DFT results

With r2SCAN, we obtain for La2Ni9Y [R-3m] a lattice constant a of 4.942 Å, a lattice constant c of 25.00 Å, a density of 8.432 g/cm³ and a mean distance to the nearest neighbour of 2.547 Å. With r2SCAN, we obtain for AlIn2PdRh2Zr3 [Amm2] (under biaxial strain of -1% in the (001) plane) a lattice constant a of 3.400 Å, a lattice constant b of 12.94 Å, a lattice constant c of 7.492 Å, a density of 8.488 g/cm³, a mean distance to the nearest neighbour of 2.670 Å and a shortest distance from Al to its first shell of neighbours of 2.506 Å. Calculations on Ti3Rh4Ni [P4/mmm] with r2SCAN yield a lattice constant a of 4.190 Å, a lattice constant c of 6.421 Å, a density of 9.042 g/cm³ and a mean distance to the nearest neighbour of 2.624 Å. With PBEsol, we obtain for Mn2Ni3Pt3 [P1] a lattice constant a of 2.659 Å, a lattice constant b of 4.578 Å, a lattice constant c of 8.505 Å, a density of 14.19 g/cm³ and a mean distance to the nearest neighbour of 2.485 Å. With PBE, we obtain for Al9Mn2Sr [P6/mmm] a lattice constant a of 8.146 Å and a lattice constant c of 3.836 Å. With r2SCAN, we obtain for CoPt2Ni3Si6 [P4mm] a lattice constant a of 3.246 Å, a lattice constant c of 14.23 Å, a density of 8.785 g/cm³, a mean distance to the nearest neighbour of 2.321 Å, a shortest distance from Co to its first shell of neighbours of 2.221 Å and a longest distance from Co to its first shell of neighbours of 2.445 Å. With HSE06+D3, we obtain for C10H18 [P21/c] (at 1.5 GPa) a lattice constant a of 4.997 Å, a lattice constant b of 10.02 Å, a lattice constant c of 8.903 Å, a density of 1.229 g/cm³, a mean distance to the nearest neighbour of 1.094 Å and a shortest distance from H to its first shell of neighbours of 1.090 Å. In experiments on C10H18 (P21/c), a = 5.264 Å (100 K, synchrotron powder X-ray diffraction, on the paper's own axes). Calculations on CoCuNb2 [I4/mmm] (+1.5% strain applied along the [110] axis) with r2SCAN yield a lattice constant a of 3.850 Å, a lattice constant c of 15.64 Å, a density of 8.831 g/cm³, a mean distance to the nearest neighbour of 2.572 Å, a shortest distance from Nb to its first shell of neighbours of 2.499 Å and a longest distance from Nb to its first shell of neighbours of 3.013 Å. With r2SCAN, we obtain for FeO6Sr2Zn [Fm-3m] (pressure: 3 GPa) a lattice constant a of 7.701 Å, a density of 5.708 g/cm³, a mean distance to the nearest neighbour of 2.034 Å, a shortest distance from Zn to its first shell of neighbours of 2.010 Å, a longest distance from Zn to its first shell of neighbours of 2.010 Å and a change in volume of -1.974 %. With r2SCAN, we obtain for Y3Pd2Al7 [R-3m] a lattice constant a of 5.485 Å, a lattice constant c of 25.96 Å, a density of 4.924 g/cm³, a mean distance to the nearest neighbour of 2.744 Å, a shortest distance from Pd to its first shell of neighbours of 2.568 Å and a longest distance from Pd to its first shell of neighbours of 2.623 Å. With r2SCAN, we obtain for MgTaRh2 [Fm-3m] a lattice constant a of 6.250 Å, a density of 11.18 g/cm³ and a mean distance to the nearest neighbour of 2.707 Å. Calculations on Hf2IrMn3Ti2 [Pmmm] (under biaxial strain of +1.6% in the (100) plane) with PBEsol yield a lattice constant a of 3.039 Å, a lattice constant b of 4.412 Å, a lattice constant c of 8.813 Å, a density of 11.38 g/cm³, a mean distance to the nearest neighbour of 2.648 Å and a shortest distance from Mn to its first shell of neighbours of 2.607 Å. With r2SCAN, we obtain for F6InPd [P-1] (+1.2% strain applied along the [100] axis) a lattice constant a of 5.093 Å, a lattice constant b of 5.091 Å, a lattice constant c of 5.587 Å, a density of 5.088 g/cm³, a mean distance to the nearest neighbour of 1.996 Å and a shortest distance from Pd to its first shell of neighbours of 1.969 Å. Calculations on strontium orthosilicate [I4/mmm] with r2SCAN yield a lattice constant a of 3.709 Å, a lattice constant c of 12.26 Å, a density of 5.263 g/cm³ and a mean distance to the nearest neighbour of 2.031 Å. Measurements on Sr2SiO4 (phase not stated) find a density of 4.506 g/cm³. Calculations on H11Na2O8P [Pmn21] with r2SCAN+D3(BJ) yield a lattice constant a of 7.062 Å, a lattice constant b of 6.394 Å, a lattice constant c of 8.994 Å, a density of 1.766 g/cm³, a mean distance to the nearest neighbour of 1.215 Å and a shortest distance from H to its first shell of neighbours of 0.976 Å. Measurements on it find a = 7.19, b = 6.447, c = 9.23 Å (diffraction, on the paper's own axes). Calculations on Ru8Si [I4/mmm] (+1.2% strain applied along the [110] axis) with r2SCAN yield a lattice constant a of 8.044 Å, a lattice constant c of 3.765 Å, a density of 11.41 g/cm³, a mean distance to the nearest neighbour of 2.615 Å, a shortest distance from Ru to its first shell of neighbours of 2.604 Å and a longest distance from Ru to its first shell of neighbours of 2.745 Å. With r2SCAN, we obtain for Ag3AuLa4 [P4/mmm] (pressure: 2 GPa) a lattice constant a of 3.770 Å, a lattice constant c of 15.00 Å, a density of 8.381 g/cm³, a mean distance to the nearest neighbour of 3.241 Å, a shortest distance from Au to its first shell of neighbours of 3.224 Å and a longest distance from Au to its first shell of neighbours of 3.224 Å. Calculations on ordered Ga0.875Al0.125N [Cm] (pressure: 2 GPa) with r2SCAN yield a lattice constant a of 21.33 Å, a lattice constant b of 3.168 Å, a lattice constant c of 5.486 Å, a density of 5.815 g/cm³, a mean distance to the nearest neighbour of 1.926 Å and a shortest distance from Al to its first shell of neighbours of 1.890 Å. Calculations on Te4Ti5 [I4/m] (pressure: 1.5 GPa) with r2SCAN yield a lattice constant a of 10.13 Å, a lattice constant c of 3.726 Å, a density of 6.507 g/cm³, a mean distance to the nearest neighbour of 2.781 Å, a shortest distance from Te to its first shell of neighbours of 2.767 Å and a longest distance from Te to its first shell of neighbours of 2.894 Å. Experimentally, Te4Ti5 (Te4Ti5 type, I4/m) at ambient pressure has a = 10.16, c = 3.77 Å. Calculations on LaMgPd [C2/m] (pressure: 2 GPa) with r2SCAN yield a lattice constant a of 11.62 Å, a lattice constant b of 4.693 Å, a lattice constant c of 5.439 Å, a density of 6.158 g/cm³, a mean distance to the nearest neighbour of 2.754 Å and a mean distance from the Pd site to its 9 nearest neighbours of 2.927 Å. Calculations on Ge2NiPd [P21/m] with r2SCAN yield a lattice constant a of 5.543 Å, a lattice constant b of 3.516 Å, a lattice constant c of 6.052 Å, a density of 8.738 g/cm³, a mean distance to the nearest neighbour of 2.393 Å and a β of the conventional cell of 90.22 °. With r2SCAN, we obtain for Ta2NbIr3Al3 [Amm2] a lattice constant a of 2.925 Å, a lattice constant b of 12.88 Å, a lattice constant c of 7.442 Å, a density of 13.18 g/cm³ and a mean distance to the nearest neighbour of 2.663 Å. With HSE06+D3, we obtain for fcc Ar [Fm-3m] (+0.8% biaxial strain in the (111) plane) a lattice constant a of 5.567 Å, a density of 1.538 g/cm³, a mean distance to the nearest neighbour of 3.924 Å, a shortest distance from Ar to its first shell of neighbours of 3.924 Å, a longest distance from Ar to its first shell of neighbours of 3.949 Å and a strain normal to the (111) plane of -0.195 %. As measured, unstrained Ar (fcc, Fm-3m) has a = 5.47 Å (higher-temperature entry of two). As measured, unstrained Ar (solid, Fm-3m) has a density of 1.8 g/cm³ (solid argon). Calculations on CrN4V2W [P-6m2] (-1.5% strain applied along the [0001] axis) with r2SCAN yield a lattice constant a of 2.784 Å, a lattice constant c of 10.51 Å, a density of 9.265 g/cm³, a mean distance to the nearest neighbour of 2.065 Å, a shortest distance from V to its first shell of neighbours of 2.040 Å and a longest distance from V to its first shell of neighbours of 2.095 Å. With r2SCAN, we obtain for MgRhRuZr [F-43m] a lattice constant a of 6.356 Å, a density of 8.267 g/cm³ and a mean distance to the nearest neighbour of 2.752 Å. With PBEsol, we obtain for FeNbF6 [Fm-3m] (spins alternating (111) planes) a lattice constant a of 7.994 Å, a density of 3.416 g/cm³ and a mean distance to the nearest neighbour of 1.964 Å. Calculations on Ag2InSbSe4 [I-4m2] (+0.5% biaxial strain in the (001) plane) with r2SCAN yield a lattice constant a of 5.683 Å, a lattice constant c of 11.50 Å, a density of 6.869 g/cm³, a mean distance to the nearest neighbour of 2.819 Å, a shortest distance from Ag to its first shell of neighbours of 2.842 Å and a longest distance from Ag to its first shell of neighbours of 2.968 Å. Calculations on SbSe2 [C2/m] (under biaxial strain of +3% in the (001) plane) with HSE06+D3 yield a lattice constant a of 11.67 Å, a lattice constant b of 4.144 Å, a lattice constant c of 7.985 Å, a density of 5.204 g/cm³, a mean distance to the nearest neighbour of 2.495 Å and a shortest distance from Sb to its first shell of neighbours of 2.562 Å. With PBEsol, we obtain for O7Pb3Si2 [R-3c] a lattice constant a of 10.14 Å, a lattice constant c of 38.62 Å, a density of 6.870 g/cm³ and a mean distance to the nearest neighbour of 1.806 Å. Measurements on it find a = 10.13, c = 38.7 Å (powder, Guinier X-ray diffraction) and a density of 6.707 g/cm³ (barysilite). Calculations on VCoGe2 [P4/nmm] (+0.5% biaxial strain in the (001) plane) with r2SCAN yield a lattice constant a of 3.648 Å, a lattice constant c of 8.129 Å, a density of 7.830 g/cm³, a mean distance to the nearest neighbour of 2.473 Å, a shortest distance from Co to its first shell of neighbours of 2.323 Å and a longest distance from Co to its first shell of neighbours of 2.787 Å. Calculations on Au5CaSi2 [Immm] with r2SCAN yield a lattice constant a of 4.260 Å, a lattice constant b of 7.138 Å, a lattice constant c of 10.02 Å, a density of 11.79 g/cm³ and a mean distance to the nearest neighbour of 2.508 Å. Calculations on ordered Hf0.25Zr0.75TiGe [Amm2] with r2SCAN yield a lattice constant a of 5.378 Å, a lattice constant b of 5.378 Å, a lattice constant c of 14.92 Å, a density of 7.190 g/cm³, a mean distance to the nearest neighbour of 2.730 Å and a shortest distance from Hf to its first shell of neighbours of 2.780 Å.